DFT results

PBEsol run on TlGaS2 (thallium gallium sulfide), freestanding sheet, both in-plane lattice constants changed by +1% (remark: doubtful) finished: ionization energy = 6.6 eV
PBE run on Cu2GaAlO4 in P-3m1, +3% biaxial strain in the (0001) plane, other dimensions held finished: mean distance to the nearest neighbour = 1.918 Å, shortest distance from Cu to its first shell of neighbours = 1.885 Å, longest distance from Cu to its first shell of neighbours = 1.890 Å
PBE run on LuFe2Si3 in I4/mmm, tetragonal finished: net magnetic moment = 0.2 μB/atom
revPBE run on ZrS (zirconium monosulfide) in P4/nmm, tetragonal finished: volume = 18 Å³/atom; vs expt.: volume = 19.88 Å³/atom (diffraction)